{"compound": "Sc₃NiZn₂ (010)", "space_group": "No. 65", "system": "6.9 Å film", "method": "rVV10", "remark": "doubtful: it includes the strain energy of another functional's geometry", "surface energy [J/m2]": 1.51}
{"compound": "Cd6Se5Te", "space_group": "Pm", "system": "Ga substituting for Cd (site 5 of 6), 1 in 12", "method": "MGGAC", "calculated widest gap near the Fermi level [eV]": 1.162, "calculated gap between filled and empty levels [eV]": 0.000}
{"compound": "ordered Cd₀.₅Hg₀.₂₅Zn₀.₂₅S", "space_group": "No. 82", "system": "neutral Hg monovacancy (V_{Hg}), 32-atom cell", "method": "HISS", "remark": "doubtful: the moment doesn't fit the electron count, so bands are partly filled on this k-mesh", "calculated widest gap near the Fermi level [eV]": 1.725, "calculated gap between filled and empty levels [eV]": 0.000, "net spin moment of the cell [μB]": 1.75, "largest spin moment on one atom [μB]": 0.318}
{"compound": "InAl2P3", "space_group": "Cc", "system": "(010) surface, 5.9 Å film", "method": "HISS", "electron affinity [eV]": 4.58}
{"compound": "Ag₇In", "space_group": "No. 225", "system": "Pb substitutional on In (Pb_{In}), 1 in 4", "method": "r²SCAN", "remark": "doubtful", "substitution energy [eV]": 0.78}
{"compound": "TiCoGa₂", "system": "(001) thin film, about 9 Å thick (on the ordered crystal's own axes), with In for the outermost Ga", "method": "GGA-PBEsol", "work function [eV]": 3.96}
{"compound": "NbSnPt₂S₈", "space_group": "No. 12", "method": "HSE", "density of states within about 0.4 eV of the Fermi level [states/eV per atom]": 0.163}
{"compound": "Y₂FeAl₄Ga₂", "space_group": "No. 139", "method": "PBEsol+DMFT", "largest lasting moment of a d shell in the paramagnet [μB]": 0.895, "largest instantaneous moment of a d shell [μB]": 1.812, "mass enhancement of the quasiparticles": 1.647}
{"compound": "UAs₂ (uranium diarsenide)", "space_group": "No. 129", "system": "(100) surface plane, 5.9 Å film", "method": "MACE-MPA-0 (machine-learned potential)", "surface energy [J/m2]": 1.45}
{"compound": "ZnVAlO₄", "space_group": "No. 74", "system": "neutral vanadium-on-Zn antisite defect, 28-atom cell", "method": "HSE", "density of states within about 0.4 eV of the Fermi level [states/eV per atom]": 0.051, "spin polarisation near the Fermi level [%]": 100, "net spin moment of the cell [μB]": 11, "largest spin moment on one atom [μB]": 1.874}
{"compound": "CoAg₂Al₂", "space_group": "No. 69", "method": "r²SCAN", "density of states within about 0.4 eV of the Fermi level [states/eV per atom]": 0.440, "spin polarisation near the Fermi level [%]": -23.24, "largest spin moment on one atom [μB]": 2.070}
{"compound": "Au₄Cu", "space_group": "No. 12", "system": "neutral interstitial H (Hᵢ), 30-atom cell, Au-rich", "method": "r2SCAN+SOC", "formation energy [eV]": 0.82}
{"compound": "Pd₃Te₂ (0001)", "space_group": "No. 155", "system": "7.9 Å film", "method": "r²SCAN", "mean distance to the nearest neighbour [Å]": 2.653, "distance between the film's outermost nuclei [Å]": 6.955, "shortest distance between two atoms [Å]": 2.618}
{"compound": "SrMgGe (001)", "space_group": "No. 62", "system": "12.7 Å film", "method": "HSE", "ionization energy [eV]": 2.38}
{"compound": "ScTaS4", "space_group": "P2/m", "method": "vdW-DF", "volume [Å³/atom]": 23.0}
{"compound": "BaPd6Si4", "space_group": "P-6m2", "system": "Ga substituting for Si (8-fold site), 1 in 12", "method": "PET-OMat-S (machine-learned potential)", "substitution energy [eV]": -0.18}
{"compound": "B₈P₂As₂Bi₃Sb", "space_group": "No. 6", "method": "HSE", "density [g/cm³]": 6.813, "mean distance to the nearest neighbour [Å]": 2.084, "lattice constant a [Å]": 6.156, "lattice constant b [Å]": 3.553, "lattice constant c [Å]": 11.85, "β of the conventional cell [°]": 99.97}
{"compound": "MoTe₂ (molybdenum ditelluride)", "space_group": "No. 187", "system": "nanosheet, 4 layers", "method": "HSE12", "calculated smallest direct gap [eV]": 1.603, "hole mass (harmonic mean over directions) [m_e]": 0.532, "experimental value": "bulk MoTe2 (P63/mmc): smallest direct gap = 1.03 eV (room-temperature photoluminescence)"}
{"compound": "MgRuNiAl (110)", "space_group": "No. 216", "system": "16.8 Å film", "method": "HSE", "remark": "doubtful: it includes the strain energy of another functional's geometry", "surface energy [J/m2]": 1.98}
{"compound": "WRuNiSi₃", "space_group": "No. 160", "method": "GGA-PBEsol", "remark": "without LO-TO splitting", "highest zone-center phonon frequency [cm-1]": 353}
{"compound": "TiNbCo₂Cu", "space_group": "No. 26", "method": "vdW-DF2", "density of states within about 0.4 eV of the Fermi level [states/eV per atom]": 0.867}
{"compound": "LaCo2Ga5", "space_group": "Immm", "system": "(100) surface, 9.9 Å film", "method": "r²SCAN", "mean distance to the nearest neighbour [Å]": 2.436, "distance between the film's outermost nuclei [Å]": 8.333, "shortest distance between two atoms [Å]": 2.262}
{"compound": "ordered Hf₀.₇₅Zr₀.₂₅WAg", "space_group": "No. 107", "method": "r²SCAN", "formation energy [eV/atom]": -0.02}
{"compound": "SrMgAu₂Zn₂ (11-20)", "space_group": "No. 164", "system": "6.7 Å film", "method": "r²SCAN", "mean distance to the nearest neighbour [Å]": 2.725, "distance between the film's outermost nuclei [Å]": 4.553, "shortest distance between two atoms [Å]": 2.523}